formula & space group & case & lab value & method & remark & result \\
\hline
MoV$_{2}$ & I4$_{1}$/amd & - & - & LDA & - & calculated E$_{gap}$ 0.00 eV \\
C$_{7}$PbSi$_{6}$ & R3m & - & - & PET-OMAD-S (machine-learned potential) & - & bulk modulus B 191 GPa \\
Ca$_{2}$MgPd$_{2}$ & Immm & - & - & SevenNet-0 (machine-learned potential) & - & softest optical mode frequency at q = 0 (negative if unstable) 92.59 cm^-1 \\
AuC$_{2}$K & P4/mmm & - & - & PBEsol & - & calculated E$_{gap}$ 1.75 eV \\
1T-HfS2 & P-3m1 & - & band gap = 1.96 eV (n-type) & LDA & - & calculated E$_{gap}$ 0.62 eV \\
CrMo$_{2}$N$_{2}$Ta & P4mm & - & - & HSE06 & doubtful & maximum spin magnetic moment on a single atom 2.722 μ_B \\
AgAlGaRu & F$\bar{4}$3m & - & - & PBEsol & - & DOS within ~0.2 eV of E$_{F}$ 0.486 states/eV per atom; average Fermi velocity 6.236 10⁵ m/s; arithmetic mean of the Voigt and Reuss shear moduli 33.61 GPa; Young's modulus (Voigt–Reuss–Hill average) 94.35 GPa; elastic tensor component C$_{11}$ 172.4 GPa; elastic tensor component C$_{12}$ 158.8 GPa \\
AlO$_{6}$ScY$_{2}$ & R$\bar{3}$ & on the lattice of La2ScAlO6 & - & HSE06 & - & calculated E$_{g}$ (direct) 5.997 eV \\
Au$_{2}$Cd$_{2}$MgY & P$\bar{3}$m1 & - & - & HSE06 & - & atomic volume 21.4 Å³ per atom \\
Cs6OTe2 & P-3m1 & - & - & r²SCAN+D4 & - & mean high-frequency relative permittivity 4.062; static refractive index n(0) averaged over directions 2.015; birefringence Δn (n$_{e}$ − n$_{o}$) 0.007 \\
Ca2PtO4 & Imma & - & - & PBEsol & - & atomic volume 13.9 Å³ per atom \\
Br$_{2}$Cl$_{4}$Fr$_{2}$LiSc & I4/mmm & - & - & AM05 & - & calculated E$_{gap}$ 3.44 eV \\
Ag2Cd2In2TeSe5 & P1 & - & - & PBEsol & - & softest optical mode frequency at q = 0 (negative if unstable) 28.68 cm^-1 \\
AlGa$_{2}$InO$_{6}$ & R$\bar{3}$ & -0.75% biaxial strain in the (0001) plane & - & r²SCAN+D3(BJ)-ATM & - & atomic volume 10.3 Å³ per atom \\
dititanium nitride & Cmcm & - & Ti2N (I41/amd): volume = 12.58 Å³/atom (diffraction) & LDA & - & atomic volume 11.6 Å³ per atom \\
LiVSe3 & Cm & - & - & BEEF-vdW & without LO-TO splitting & highest optical phonon frequency at Γ 398 cm^-1 \\